First-principles data

According to DFT (r2SCAN), GaZr<sub>2</sub>MoN<sub>5</sub> in P-1 has a calculated band gap of 0.00 eV.
At the DFT (r2SCAN) level, Sr<sub>4</sub>CaSi<sub>2</sub> in C2/m shows a calculated band gap of 0.00 eV.
At the r2SCAN+U level, FeSbO3 in Pnma shows a calculated band gap of 0.97 eV.
At the hybrid DFT (HSE06) level, cerium vanadate in P2<sub>1</sub>/c shows a calculated band gap of 0.57 eV. Experiment gives CeVO4 (I41/amd) a band gap of 1.8 eV (powder, diffuse reflectance).
At the r2SCAN+U level, CoWBO<sub>6</sub> in C2 shows a calculated band gap of 1.86 eV.
According to r2SCAN+rVV10, PtTe in P6<sub>3</sub>/mmc (no spin) has a calculated band gap of 0.00 eV. Measurements on PtTe (R-3m) find a band gap of 0 eV (a metal, no gap).
According to DFT (r2SCAN), Al<sub>4</sub>O<sub>5</sub> in P2<sub>1</sub>/c has a calculated band gap of 0.00 eV.
According to DFT (r2SCAN), CuPd2F6 in P21/c has a calculated band gap of 1.33 eV.
At the r2SCAN+rVV10 level, ZnSbCl7 in P-1 shows a calculated band gap of 2.32 eV.
According to DFT (r2SCAN), Zn4SiN4 in P42/nmc has a calculated band gap of 0.89 eV.
According to hybrid DFT (HSE06), Ni<sub>2</sub>IrO<sub>5</sub> in P-1 has a calculated band gap of 0.91 eV.
At the hybrid DFT (HSE06) level, Pb<sub>3</sub>In<sub>4</sub>O<sub>12</sub> in R3 shows a calculated band gap of 1.18 eV.